First-principles data

When the (113) surface plane of Ir₄HfMg₃ (#123) is calculated with r2SCAN, the work function is 4.25 eV.
When LiBa2RuO6 (Fm-3m) is calculated with LDA, the reflectivity at 58.4 nm (TDDFT) is 20.1 %, the reflectivity at 30.4 nm (TDDFT) is 1.34 %, the absorption length at 58.4 nm (TDDFT) is 4.3 nm and the absorption length at 30.4 nm (TDDFT) is 22.5 nm.
We ran r2SCAN with independent particles and HSE06's gap, at 589 nm on rhombohedral AlLaO₃ (#167) and found that its Δn at 589 nm (for hν < direct Eg) is 0.017 and its index of refraction at λ = 589 nm (if hν is below the direct bandgap) is 2.05.
When CrBiO₄ (#141) is calculated with r2SCAN (remark: with spin-orbit coupling), the signed distance to the hull of all other phases (positive above) is 72 meV per atom.
We ran r2SCAN on TaTiC₂ (#166) and found that its mass density is 9.86 g/cm³, its signed distance to the hull of all other phases (positive above) is 10 meV per atom, its cohesive energy per atom is 7.86 eV per atom and its electronic DOS g(EF) is 0.28 per eV per atom.
We ran r2SCAN on tetragonal VNdO₄ and found that its cell volume per atom is 14.5 Å3/atom. As measured, it has a volume of 14.39 Å³/atom (diffraction).
When Ni₂CaLiGe₂ (#164) is calculated with r2SCAN, the phonon-limited resistivity along the most conductive direction at 300 K is 10.98 μΩ cm.
When GaAlN2 (I-42d) is calculated with HSE06+D3, the HSE06 maximum zone-center phonon frequency without the non-analytical term correction is 751 1/cm, the dS/dΩ of the strongest Raman line with ω > 50 cm⁻¹ (HSE06) is 32.0 10⁻⁹ per cm and steradian, the fraction of the total integrated Raman intensity in the strongest peak (HSE06) is 35 % and the HSE06 differential Raman cross section per unit volume summed over all non-LO lines above 50 cm⁻¹ is 90.2 10⁻⁹ per cm and steradian.
When In₂SeS₂ (#109) is calculated with r2SCAN, of the electrons alone, at long wavelengths, the birefringence magnitude is 0.056 and the refractive index n is 2.189.
We ran r2SCAN on the (211) surface plane of Pt₄GdCa (#216) and found that its surface energy σ is 1.54 J/m^2.
When ZrNb3C4 (R-3m) is calculated with time-dependent LDA, the main peak position of the TDDFT energy-loss function is 23.6 eV.
We ran HSE06 on Ca₃B₂O₆ (#58) and found that its calculated Eg (direct) is 6.20 eV.
We ran r2SCAN on the (001) surface plane of VTiCuS₄ (#51) and found that its surface energy σ is 0.55 J/m^2.
When the (010) surface plane of Ge₂TeSe (#6) is calculated with r2SCAN+rVV10, the surface energy σ is 0.41 J/m^2.
We ran HSE06 on Cu₄Dy₄K₂S₉ (#12) (remark: 4f levels left out) and found that its calculated Eg (direct) is 1.95 eV.
We ran r2SCAN on Hg₂MgTe₃ (#9) and found that its calculated energy gap is 0.64 eV.